Crystal  Symmetry  Case  Method  Mean atomic volume [Å3/atom]  experimental value
Be2Si3CN4  Cmc21  -  HSE06  9  -
IrGe  Pnma  -  revTPSS  15  volume = 15.37 Å³/atom (diffraction)
Mo8Ir  P-31m  no spin  r2SCAN  16  -
Zr$_3$Sm$_2$O$_9$  P$\bar{1}$, #2  non-spin-polarized  r2SCAN  13  -
Cd$_5$Nb$_3$Ti$_2$  Amm2, #38  -  r2SCAN  19  -
LaTlS$_2$  R$\bar{3}$m, #166  -  r²SCAN+rVV10  29  -
WTa$_2$Sb  P4$_2$/mmc, #131  -  r²SCAN+rVV10  18  -
Y4BiTe4  P-3m1  -  r²SCAN+rVV10  33  -
Sc$_4$O$_4$Se$_3$  Amm2, #38  -  r2SCAN  15  -
Mo$_5$WTa$_6$N$_8$  Pmm2, #25  -  r2SCAN  12  -
Rh$_2$PbO$_4$  P2$_1$/m, #11  -  r2SCAN  14  -
TcIrSi3  P-4c2  -  r2SCAN  14  -
Al$_2$ZnMgSb$_2$Te$_2$  P3m1, #156  -  r2SCAN  29  -
BONH2  P21  -  HSE06+D3  8  -
H$_6$O$_2$TeCl$_6$  R$\bar{3}$, #148  -  r2SCAN  18  -
V$_4$O$_7$ (tetravanadium heptoxide)  P$\bar{1}$, #2  -  r²SCAN+U  10  volume = 10.04 Å³/atom (diffraction)
σ-Al$_4$Ta$_{11}$  -  -  r2SCAN  17  -
Hf$_4$C$_3$  R$\bar{3}$m, #166  non-spin-polarized  r2SCAN  14  -
Nb5Te4  I4/m  -  r2SCAN  22  volume = 21.63 Å³/atom (diffraction)
LaCa$_2$Na$_5$N$_2$  Cm, #8  -  vdW-DF-cx  29  -
Pt$_5$Pd$_3$Se$_8$  P$\bar{4}$, #81  -  HSE06  20  -
SnSc$_2$Te  P6$_3$/mmc, #194  -  r²SCAN+rVV10  26  -
ScCoTe  F$\bar{4}$3m, #216  -  PBEsol  18  -
HfLi$_2$Cs$_2$O$_4$  Cmce, #64  -  HSE06  20  -
Ta$_2$ThSrO$_8$  C2, #5  -  r2SCAN  14  -
Ba$_3$C$_6$F$_5$  P3m1, #156  -  r2SCAN  15  -
MoO$_3$ (molybdic anhydride)  I23, #197  -  r²SCAN+U  13  MoO3 (Pnma): volume = 12.68 Å³/atom (diffraction)
InNaSb$_3$As  Pnma, #62  -  r2SCAN  31  -
TiNBr  P4/nmm  -  r²SCAN+rVV10  21  TiNBr (Pmmn): volume = 18.26 Å³/atom (diffraction)
LaPdO2  P4/mmm  -  r2SCAN  14  -
Na3BeF5  I4/mcm  -  r2SCAN  11  -
V$_2$NbO$_6$  Pc, #7  -  r²SCAN+U  11  -